According to r2SCAN, cubic strontium disilicide (biaxial ε∥ = -3%, (111) plane) (remark: without LO-TO splitting) has a top optical phonon of 452 cm⁻¹.

At the PBEsol level, NaYGe2O6 in P4/mmm shows an energy of formation of -2.22 eV per atom.

At the PET-OMat-S (machine-learned potential) level, ordered Zr0.25Ti0.75O2 in P-4m2 (-1.5% uniaxial deformation along [110]) shows an energy relative to the unstrained cell of 1.255 meV/atom and a uniaxial stress, positive in tension of -2.139 GPa.

According to PBE, B1 gallium(III) nitride has a shear modulus (Hill average) of 139.4 GPa, a Young's modulus (Hill average) of 341.7 GPa, an elastic constant C11 of 313.2 GPa, an elastic constant C12 of 155.1 GPa and an elastic constant C44 of 203.7 GPa. Measurements on GaN (P63mc) find a shear modulus of 123 GPa (isotropic average of measured elastic constants) and a Young's modulus of 323 GPa (single crystal, 298 K).

According to GFN1-xTB (tight binding), SnSiGe2 in P3m1 (+1.2% uniaxial strain along [11-20]) has a volume of 25.6 Å³ per atom.

According to optB88-vdW, Sn2GeSeTe2 in P-3m1 has an energy of formation of -0.29 eV per atom.

According to r2SCAN, a 2D slab of bismuth telluride iodide (BiTeI) (remark: doubtful) has an electron affinity of 4.04 eV.

At the PBE level, ordered Si0.5Ge0.5 in Cm (-0.8% uniaxial deformation along [010]) shows a mean electron mass of 0.27 electron masses.

According to PBE, LiAuS in Fddd (remark: without LO-TO splitting) has a top optical phonon of 341 cm⁻¹.

At the PET-MAD-S 1.6 (machine-learned potential) level, LaZr3Si4 in Pm (biaxial ε∥ = -2.25%, (001) plane) shows an energy relative to the unstrained cell of 12.64 meV/atom and a mean in-plane stress, positive in tension of -4.735 GPa.

At the r2SCAN level, MoPtSi in F-43m (keeping the MoNiSi lattice) shows a density of states within about 0.2 eV of the Fermi level of 0.888 states/eV per atom and a mean Fermi velocity of 3.109 10⁵ m/s.

According to LDA, Ga2AlBN4 in Pm has a mean electron mass of 0.36 electron masses.

According to SevenNet-0+D3(BJ) (machine-learned potential), RbKMnF4 in I4mm has a volume of 17.6 Å³ per atom.

According to PBEsol, In6AlAs5Sb2 in Cm (+1% uniaxial strain along [010]) has a lattice constant a of 14.44 Å, a lattice constant b of 4.394 Å, a lattice constant c of 12.96 Å, a density of 5.412 g/cm³, a mean distance to the nearest neighbour of 2.619 Å and a shortest distance from Sb to its first shell of neighbours of 2.670 Å.

At the PBEsol level, MnFePtNi in Pmmm shows a density of states within about 0.2 eV of the Fermi level of 1.127 states/eV per atom, a spin polarisation near the Fermi level of -34.21 % and a largest spin moment on one atom of 3.180 μB.

According to PET-OMat-S (machine-learned potential), RuCoNi2 in F-43m has an energy of formation of 0.22 eV per atom.

At the PBE level, ZrTaNbSi6 in P2 shows a density of states within about 0.2 eV of the Fermi level of 0.225 states/eV per atom.

At the PBEsol level, zinc-blende aluminum nitride shows a lattice constant a of 4.388 Å, a density of 3.223 g/cm³, a mean distance to the nearest neighbour of 1.900 Å and a shortest distance from Al to another atom of 1.900 Å. When it is measured, a = 4.38 Å (zincblende, metastable polytype). When AlN (P63mc) is measured, the density is 3.25 g/cm³ (ceramic).

At the PBEsol level, AgIn2 in P6/mmm shows an energy of formation of 0.15 eV per atom.

According to PBEsol, VTiGe2Si2 in F222 (keeping the HfTiGe2Si2 lattice) has a mean distance to the nearest neighbour of 2.630 Å and a mean distance from the V site to its 10 nearest neighbours of 2.775 Å.

According to rVV10, Cu2CdSiO4 in P4mm has a theoretical band gap of 0.00 eV.

At the LDA level, Si3C5 in Cm (keeping the Ge3C5 lattice) shows a theoretical smallest direct gap of 0.793 eV.

At the SevenNet-l3i5 (machine-learned potential) level, Hf2NbVN4 in C2/m shows a shear modulus (Hill average) of 108.9 GPa, a Young's modulus (Hill average) of 284.7 GPa, a Poisson's ratio (Hill average) of 0.307, a longitudinal speed of sound in a polycrystal of 6.062 km/s, a transverse speed of sound in a polycrystal of 3.196 km/s and an elastic Debye temperature of 480.7 K.

According to PET-MAD-S 1.6 (machine-learned potential), GeSi3C3Sn in Pmm2 (+1.5% uniaxial deformation along [100]) has an energy relative to the unstrained cell of 2.631 meV/atom and a uniaxial stress, positive in tension of 3.962 GPa.